First-principles data

- AuCuBr4 (P42/m): r²SCAN+rVV10 net spin moment 0.0 μB per atom
- CrVO4-type VPO4: r²SCAN+U+rVV10 maximum local moment m_max 1.52 μ_B, volume magnetization μ_0M 0.00 T, ferromagnetic stabilization energy relative to the lowest competing magnetic order -25 meV per magnetic atom; vs measured: ordered moment 0.8 μB (for V, 2 K, neutron powder diffraction)
- IrPtF8 (P2): r2SCAN meta-GGA density ρ 6.91 g/cm^3, decomposition energy ΔE_d (compound minus competing phases) 20 meV atom⁻¹, energy of cohesion 3.47 eV per atom
- ZnMgRb2Br6 (P4/m): HSE06 under pressure (with PBEsol's cells and pressures) volume deformation potential a_V of the HSE06 gap -4.98 eV, volume deformation potential a_V of the smallest direct HSE06 gap -4.52 eV
- VO (Pmmn), transition: Néel: r²SCAN+U fit to orders, Monte Carlo T_N (fit to magnetic configurations) 730 K
- BaNaSb (P63/mmc): r2SCAN meta-GGA formation energy from the elements -1.0 eV per atom
- Mg5TeSe3S (P1): r²SCAN+rVV10 average volume per atom 27 Å³ per atom
- Sn2Cs2S5 (C2): r²SCAN+rVV10 average volume per atom 31 Å³ per atom
- GdAsO4 (Cmcm): r²SCAN+rVV10 incompressibility 111 GPa
- GaLi8Ge (R-3m): r2SCAN meta-GGA density ρ 2.06 g/cm^3, decomposition energy ΔE_d (compound minus competing phases) 8 meV atom⁻¹, energy of cohesion 2.19 eV per atom, total density of states (TDOS) at E_F 0.23 per eV per atom
- Ir7Y2 (R-3m): r2SCAN meta-GGA incompressibility 235 GPa
- CsRbAu2I6 (Cm): HSEsol average volume per atom 42 Å³ per atom